DFT results

AlGaV2O8 (space group P-1) / r²SCAN / mean atomic volume 9.5 A^3/atom
Ag2AsMn2S6 (space group C2/m, monoclinic), (001)-layered antiferromagnetic order / PBEsol / largest local magnetic moment (spin contribution) 1.643 Bohr magnetons / total energy relative to the ferromagnetically initialized calculation 4.62 meV per Mn atom
CaO2Sr (space group R-3m, rhombohedral) / PBEsol / mean atomic volume 15.2 A^3/atom
Ag2CaS4Si (space group Pmn21, orthorhombic), biaxial ε_∥ = +1.5%, (001) plane / HSE06 / calculated bandgap energy 3.00 eV
GaTi2 (space group Cmcm, orthorhombic) / r²SCAN / lattice parameter a 3.034 Å / unit-cell parameter b 13.97 Å / c-axis lattice parameter 4.562 Å / density ρ 5.684 g/cm³ / average nearest-neighbor distance 2.727 Å / shortest bond length from Ti to its first coordination sphere 2.705 Å
YNiSb (space group F-43m) / PET-OMat-S (machine-learned potential) / mean atomic volume 21.4 A^3/atom; vs experiment: volume = 20.96 Å³/atom (diffraction)
Pb2S3TeZn2 (space group R3m, rhombohedral), constrained to the Pb2Cd2S3Te lattice / HSE06 / average nearest-neighbor distance 2.674 Å / mean bond length between the Zn site and its 4 nearest neighbours 2.512 Å
CoPt3Si4Y2 (space group P-4m2, tetragonal) / r²SCAN+rVV10 / D(E) averaged from about 0.2 eV below to about 0.2 eV above E_F 0.384 states/eV per atom / spin polarization ratio near the Fermi energy 11.33 % / largest local magnetic moment (spin contribution) 1.161 Bohr magnetons